{"formula": "Nb2Co", "sg": "#140", "xc": "DFT-r2SCAN", "volume [Å³/atom]": 15.4}
{"formula": "Cd5S4Se", "sg": "I-4", "xc": "DFT-r2SCAN", "volume [Å³/atom]": 26.1}
{"formula": "In2Al3O8", "sg": "#12", "xc": "DFT-PBEsol", "volume [Å³/atom]": 10.6}
{"formula": "SrAg2Si2", "sg": "#69", "xc": "DFT-PBEsol", "volume [Å³/atom]": 19.5, "experiment": "SrAg2Si2 (I4/mmm): volume = 20.11 Å³/atom (diffraction)"}
{"formula": "Y5RhAu4", "sg": "#123", "xc": "PET-OMAD-S (machine-learned potential)", "volume [Å³/atom]": 21.7}
{"formula": "Mo3WS4Se4", "sg": "Pm", "xc": "rev-vdW-DF2", "volume [Å³/atom]": 19.2}
{"formula": "PtNi2B", "sg": "#63", "xc": "DFT-r2SCAN", "volume [Å³/atom]": 10.4}
{"formula": "La3RuSn", "sg": "#11", "xc": "MACE-MPA-0 (machine-learned potential)", "volume [Å³/atom]": 29.5}
{"formula": "Ta2RuSi2", "sg": "#12", "xc": "DFT-r2SCAN", "volume [Å³/atom]": 15.0}
{"formula": "SrAgZn2In", "sg": "#44", "xc": "MACE-MPA-0 (machine-learned potential)", "volume [Å³/atom]": 23.5}
{"formula": "AuAgBiSe3", "sg": "#11", "xc": "DFT-PBEsol", "volume [Å³/atom]": 23.9}
{"formula": "BaYSe2H", "sg": "#123", "xc": "DFT-HSE06", "volume [Å³/atom]": 26.4}
{"formula": "Cs2AlH3F2", "sg": "#38", "xc": "DFT-r2SCAN", "volume [Å³/atom]": 20.4}
{"formula": "HfZrTa2Se8", "sg": "C2/m", "xc": "rVV10", "volume [Å³/atom]": 24.2}
{"formula": "Y4SiAs2Se", "sg": "I-4m2", "xc": "DFT-PBEsol", "volume [Å³/atom]": 23.6}
{"formula": "RuRh3Al8", "sg": "#71", "xc": "BEEF-vdW", "volume [Å³/atom]": 14.3}
{"formula": "Ta2CoAl3", "sg": "#166", "xc": "EAM (force field)", "remark": "doubtful: it relaxed to a cell whose proportions differ from the given one's by over 8%", "volume [Å³/atom]": 16.0}
{"formula": "LaPdSi", "sg": "#194", "xc": "DFT-PBEsol", "volume [Å³/atom]": 21.8}
{"formula": "SrPtZn", "sg": "#194", "xc": "PET-OMat-S (machine-learned potential)", "volume [Å³/atom]": 24.3}
{"formula": "Pt4Ni", "sg": "#12", "xc": "SevenNet-l3i5 (machine-learned potential)", "volume [Å³/atom]": 14.8}
{"formula": "SrAg2AlSe4", "sg": "I222", "xc": "SevenNet-0 (machine-learned potential)", "volume [Å³/atom]": 25.9}
{"formula": "Ta2Mo3", "sg": "P4/mmm", "xc": "PET-OMAD-S (machine-learned potential)", "volume [Å³/atom]": 16.1}
{"formula": "Ba3Sr3Sn2O2", "sg": "#166", "xc": "OFR2", "volume [Å³/atom]": 29.1}
{"formula": "MgCdZn3Te5", "sg": "#8", "xc": "DFT-HSE06", "volume [Å³/atom]": 31.1}